With HSE, we obtain for KO3Pb2Rb [R32] a calculated E_gap of 2.5 eV.
With HSE, we obtain for BrLuS [Pmmn] a calculated E_gap of 3.8 eV.
Calculations on AlBO4Sn [Pnma] with HSE yield a calculated E_gap of 3.4 eV. Experimentally, it has a band gap of 3.69 eV (powder, UV/Vis diffuse reflectance).
Calculations on Al6Au2Pt [P-3m1] with r²SCAN yield a calculated E_gap of 0.0 eV.
Calculations on silver(I) iodide-IV with r2SCAN+rVV10 yield a calculated E_gap of 1.7 eV. Measurements on AgI (P63mc) find a band gap of 2.8 eV.
Calculations on Cd2WS4Br2 [Cm] with HSE yield a calculated E_gap of 2.1 eV.
Calculations on Ag2Br6Ce [P-31m] with HSE yield a calculated E_gap of 1.6 eV.
Calculations on ErGa2Zn2 [I4/mmm] with r²SCAN (remark: 4f levels left out) yield a calculated E_gap of 0.0 eV.
With r2SCAN+rVV10, we obtain for Bi2PbSe4 [R-3m] a calculated E_gap of 0.7 eV. Measurements on Bi2PbSe4 (R-3m) find a band gap of 0.32 eV.
Calculations on BaF6Pb2 [Immm] with HSE yield a calculated E_gap of 5.8 eV.
With HSE, we obtain for La(HCO2)3 [R3m] a calculated E_gap of 6.1 eV.
With r²SCAN, we obtain for GaZn2 [P-6m2] a calculated E_gap of 0.0 eV.